Computed values

With the study of a defect (r2SCAN, against HSE06's band edges), we obtain for Mg on Ga's site in CuZn2GaTe4 in I-42m a defect's formation energy in mid-gap, under the growth that favours it of -0.01 eV.

With DFT-r2SCAN, we obtain for the tetragonal Co4Pd5(301) surface in I4/mmm, #139 (remark: on (301), O next to Co, H to Pd) a barrier to splitting adsorbed H2O in r2SCAN of 0.84 eV, a barrier to splitting gaseous H2O in r2SCAN of 0.26 eV and a transition-state energy for splitting H2O in r2SCAN of 0.263 eV.

With r2SCAN+rVV10, we obtain for monoclinic Sr3Zn2Sb4 in C2/m, #12 a shear modulus of 25 GPa and a Young's modulus of 62 GPa.

With DFT-r2SCAN, we obtain for Mg7Ag2 in P-3m1 a calculated band gap of 0.0 eV.

Calculations on rhombohedral Sc2AsSe in R-3m, #166 with DFT-PBEsol yield a formation energy of -1.6 eV/atom.

Calculations on the (100) surface of Ni3CdN in Pm-3m with RPA, on RPBE's structures yield an adsorption energy of CO in the RPA of -1.62 eV.

With DFT-r2SCAN, we obtain for rhombohedral NbBe3 in R-3m, #166 a density of 4.74 g/cm³, an energy above competing phases of -39 meV/atom, a cohesive energy of 4.72 eV/atom and a states at Fermi level of 0.29 per eV per atom. As measured, NbBe3 (R-3m) has a density of 4.726 g/cm³ (X-ray density).

Calculations on cubic CaHfIr2 in Fm-3m, #225 with DFT-r2SCAN yield a calculated band gap of 0.0 eV.

Calculations on monoclinic ordered In0.5Ga1.5O3 in Cm, #8 with DFT-HSE06 yield a calculated least direct gap of 3.61 eV. When In0.5Ga1.5O3 (alloy, monoclinic beta-Ga2O3 type (dominant), C2/m) is measured, the band gap is 4.55 eV (film).

With DFT-r2SCAN, we obtain for trigonal Hf2C in P-3m1, #164 a volume of 16 Å³/atom.

Calculations on orthorhombic Mn5Co3 in Cmmm, #65 with DFT-r2SCAN yield a shear modulus of 99 GPa and a Young's modulus of 241 GPa.

With DFT-r2SCAN, we obtain for a neutral O monovacancy in trirutile magnesium tantalate a change of the net moment by a vacancy of 0.00 μB.

Calculations on triclinic K4Bi2O5 in P-1, #2 with DFT-r2SCAN yield a formation energy of -1.5 eV/atom.

Calculations on perovskite strontium ferrate(IV) with r2SCAN+U yield a magnetic moment of 0.8 μB/atom. In experiments on it, the saturation moment per atom is 0.7 μB (in a saturating field, 4 K, pulsed-field magnetization along [111]).

With band alignment in G0W0 (on r2SCAN's bands), we obtain for the tetragonal SrAu2O4(121) surface in I41/a, #88 (remark: about 0.4 eV more on a face of like energy) an ionisation energy by G0W0 of 7.06 eV and an electron affinity by G0W0 at the most stable face of 3.71 eV.

With DFT-r2SCAN, we obtain for the tetragonal Ba2MnZn2As2O2(118) surface in I4/mmm, #139 a surface energy of 0.7 J/m2.

Calculations on orthorhombic La3CuSn2 in Pnma, #62 with DFT-PBEsol yield a bulk modulus of 47 GPa.

With r2SCAN+rVV10, we obtain for tetragonal Hg7Cd24RuTe32 in P-42m, #111 a magnetic moment of 0.0 μB/atom.

With r2SCANh, we obtain for rhombohedral SrZrN2 in R-3m, #166 a magnetic moment of 0.0 μB/atom.

Calculations on rock-salt SnAs in Fm-3m with DFT-r2SCAN yield a volume of 24 Å³/atom.

With DFT-r2SCAN, we obtain for Tl3BiTe in P4/nmm a volume of 33 Å³/atom.

Calculations on Bi11In20MoSe48 in P1 with DFT-HSE06 yield a calculated least direct gap of 1.82 eV.

Calculations on hexagonal CaCoOTe in P63mc, #186 with r2SCAN+U yield a magnetic moment of 0.0 μB/atom.

With DFT-r2SCAN, we obtain for the (01-15) surface of BaMgO2 in R-3m a surface energy of 0.2 J/m2.